Simulation summary

1. tetragonal Y2IrO6 (#136): r2SCAN meta-GGA modulus of rigidity (G) 61.2 GPa, modulus of elasticity 164 GPa, ν 0.34, crystal density 6.38 g/cm^3, bulk modulus of elasticity 167 GPa, universal anisotropy 2.2
2. cubic Ba2AgIrO6 (#225): r2SCAN meta-GGA modulus of rigidity (G) 35.3 GPa, modulus of elasticity 95.2 GPa, ν 0.35, crystal density 7.73 g/cm^3, bulk modulus of elasticity 104 GPa, universal anisotropy 0.41
3. tetragonal Mg2Zr (#139): r2SCAN meta-GGA modulus of rigidity (G) 40.3 GPa, modulus of elasticity 97.9 GPa, ν 0.22, crystal density 3.48 g/cm^3, bulk modulus of elasticity 57.0 GPa, universal anisotropy 1.4
4. rhombohedral NiCO3 (#167): r²SCAN+U modulus of rigidity (G) 77.4 GPa, modulus of elasticity 197 GPa, ν 0.27, crystal density 4.38 g/cm^3, bulk modulus of elasticity 140 GPa, universal anisotropy 0.70; vs lab value: density = 4.3886 g/cm³ (calcite type, 299 K, X-ray), bulk modulus = 131 GPa
5. Nb3V(PO4)6 (P1): r²SCAN+U modulus of rigidity (G) 41.7 GPa, modulus of elasticity 105 GPa, ν 0.26, crystal density 3.11 g/cm^3, bulk modulus of elasticity 66.6 GPa, universal anisotropy 1.6
6. triclinic BaIn(BF4)F2 (#1): r2SCAN meta-GGA modulus of rigidity (G) 11.9 GPa, modulus of elasticity 30.6 GPa, ν 0.29, crystal density 4.34 g/cm^3, bulk modulus of elasticity 21.1 GPa, universal anisotropy 1.6
7. ScSbS3 (P21/m): r²SCAN+rVV10 modulus of rigidity (G) 19.4 GPa, modulus of elasticity 49.3 GPa, ν 0.27, crystal density 3.76 g/cm^3, bulk modulus of elasticity 31.7 GPa, universal anisotropy 2.3
8. rhombohedral ordered BiSb0.5As0.5 (#160): r²SCAN+rVV10 modulus of rigidity (G) 12.7 GPa, modulus of elasticity 33.7 GPa, ν 0.32, crystal density 7.99 g/cm^3, bulk modulus of elasticity 28.4 GPa, universal anisotropy 2.4
9. tetragonal La4Ag3O4S4 (#121): r2SCAN meta-GGA modulus of rigidity (G) 36.9 GPa, modulus of elasticity 94.7 GPa, ν 0.28, crystal density 6.08 g/cm^3, bulk modulus of elasticity 70.3 GPa, universal anisotropy 0.37
10. Sr3SnS4 (Pmm2): r²SCAN+rVV10 modulus of rigidity (G) 29.9 GPa, modulus of elasticity 75.2 GPa, ν 0.26, crystal density 3.96 g/cm^3, bulk modulus of elasticity 51.8 GPa, universal anisotropy 1.1
11. tetragonal Mg5AgIn4 (#123): r2SCAN meta-GGA modulus of rigidity (G) 10.9 GPa, modulus of elasticity 30.5 GPa, ν 0.40, crystal density 5.24 g/cm^3, bulk modulus of elasticity 48.9 GPa, universal anisotropy 8.7
12. tetragonal Mg2Pd (#140): r2SCAN meta-GGA modulus of rigidity (G) 31.2 GPa, modulus of elasticity 81.0 GPa, ν 0.30, crystal density 4.57 g/cm^3, bulk modulus of elasticity 66.8 GPa, universal anisotropy 0.87
13. tetragonal MgPd2Cu (#139): r2SCAN meta-GGA modulus of rigidity (G) 49.5 GPa, modulus of elasticity 133 GPa, ν 0.34, crystal density 8.80 g/cm^3, bulk modulus of elasticity 136 GPa, universal anisotropy 2.3
14. C14 Laves phase ErOs2: r2SCAN meta-GGA modulus of rigidity (G) 49.8 GPa, modulus of elasticity 139 GPa, ν 0.40, crystal density 17.3 g/cm^3, bulk modulus of elasticity 233 GPa, universal anisotropy 0.12
15. orthorhombic Ba5HfN4F2 (#38): r2SCAN meta-GGA modulus of rigidity (G) 21.0 GPa, modulus of elasticity 56.3 GPa, ν 0.34, crystal density 6.04 g/cm^3, bulk modulus of elasticity 59.0 GPa, universal anisotropy 0.46
16. tetragonal SrIrAl6 (#123): r2SCAN meta-GGA modulus of rigidity (G) 48.5 GPa, modulus of elasticity 122 GPa, ν 0.26, crystal density 4.62 g/cm^3, bulk modulus of elasticity 83.7 GPa, universal anisotropy 0.04
17. NbOI3 (C2): r²SCAN+rVV10 modulus of rigidity (G) 11.1 GPa, modulus of elasticity 27.5 GPa, ν 0.24, crystal density 5.19 g/cm^3, bulk modulus of elasticity 15.8 GPa, universal anisotropy 1.6
18. monoclinic CuInZrTe3 (#11): r²SCAN+rVV10 modulus of rigidity (G) 12.7 GPa, modulus of elasticity 33.7 GPa, ν 0.33, crystal density 6.40 g/cm^3, bulk modulus of elasticity 32.2 GPa, universal anisotropy 5.6
19. tetragonal La2Cu3AgGa4 (#115): r2SCAN meta-GGA modulus of rigidity (G) 36.7 GPa, modulus of elasticity 97.0 GPa, ν 0.32, crystal density 7.48 g/cm^3, bulk modulus of elasticity 90.6 GPa, universal anisotropy 0.77
20. monoclinic Sr2Mn(OH)6 (#14): r²SCAN+U modulus of rigidity (G) 28.5 GPa, modulus of elasticity 72.8 GPa, ν 0.28, crystal density 3.72 g/cm^3, bulk modulus of elasticity 53.9 GPa, universal anisotropy 0.27
21. mu-Nb6Co7 (#166): r2SCAN meta-GGA modulus of rigidity (G) 79.5 GPa, modulus of elasticity 211 GPa, ν 0.32, crystal density 8.94 g/cm^3, bulk modulus of elasticity 200 GPa, universal anisotropy 0.23
22. Rb2CoS2 (Ibam): r²SCAN+rVV10 modulus of rigidity (G) 9.8 GPa, modulus of elasticity 26.5 GPa, ν 0.35, crystal density 3.54 g/cm^3, bulk modulus of elasticity 28.8 GPa, universal anisotropy 3.3
23. monoclinic V3Mo6Cr2 (#12): r2SCAN meta-GGA modulus of rigidity (G) 103 GPa, modulus of elasticity 263 GPa, ν 0.28, crystal density 8.67 g/cm^3, bulk modulus of elasticity 201 GPa, universal anisotropy 0.39
24. monoclinic Sr2CuGe (#11): r2SCAN meta-GGA modulus of rigidity (G) 19.2 GPa, modulus of elasticity 47.3 GPa, ν 0.24, crystal density 4.43 g/cm^3, bulk modulus of elasticity 26.7 GPa, universal anisotropy 1.4
25. rhombohedral Bi2Te3 (#167): r²SCAN+rVV10 modulus of rigidity (G) 9.8 GPa, modulus of elasticity 27.3 GPa, ν 0.39, crystal density 7.05 g/cm^3, bulk modulus of elasticity 41.8 GPa, universal anisotropy 0.57; vs lab value: Bi2Te3 (R-3m): shear modulus = 18 GPa (polycrystal, 300 K, resonant ultrasound), Young's modulus = 47 GPa (polycrystal, 300 K, resonant ultrasound), bulk modulus = 37.4 GPa (at room temperature); Bi2Te3 (tellurobismuthite, R-3m): density = 7.815 g/cm³
26. rhombohedral Mn5Co8Ga3 (#166): r2SCAN meta-GGA modulus of rigidity (G) 104 GPa, modulus of elasticity 259 GPa, ν 0.25, crystal density 8.47 g/cm^3, bulk modulus of elasticity 174 GPa, universal anisotropy 1.1
27. monoclinic CsRb3Ag2As2 (#6): r²SCAN+rVV10 modulus of rigidity (G) 9.3 GPa, modulus of elasticity 24.3 GPa, ν 0.31, crystal density 4.75 g/cm^3, bulk modulus of elasticity 21.8 GPa, universal anisotropy 2.3
28. orthorhombic BaIn2Te4 (#66): r²SCAN+rVV10 modulus of rigidity (G) 14.3 GPa, modulus of elasticity 35.8 GPa, ν 0.25, crystal density 5.51 g/cm^3, bulk modulus of elasticity 23.4 GPa, universal anisotropy 0.27
29. Y4B3C4 (P-1): r2SCAN meta-GGA modulus of rigidity (G) 51.6 GPa, modulus of elasticity 133 GPa, ν 0.29, crystal density 4.73 g/cm^3, bulk modulus of elasticity 101 GPa, universal anisotropy 4.6
30. TiTa2Mo5 (I4/mmm): r2SCAN meta-GGA modulus of rigidity (G) 74.9 GPa, modulus of elasticity 203 GPa, ν 0.36, crystal density 11.5 g/cm^3, bulk modulus of elasticity 236 GPa, universal anisotropy 0.61
31. Sr3Co2O4Cl2 (I4/mmm): r²SCAN+U modulus of rigidity (G) 43.1 GPa, modulus of elasticity 108 GPa, ν 0.25, crystal density 4.75 g/cm^3, bulk modulus of elasticity 64.3 GPa, universal anisotropy 1.3
32. tetragonal SrEuNiO2Br2 (#107): r²SCAN+U modulus of rigidity (G) 29.0 GPa, modulus of elasticity 69.7 GPa, ν 0.20, crystal density 5.92 g/cm^3, bulk modulus of elasticity 22.4 GPa, universal anisotropy 4.3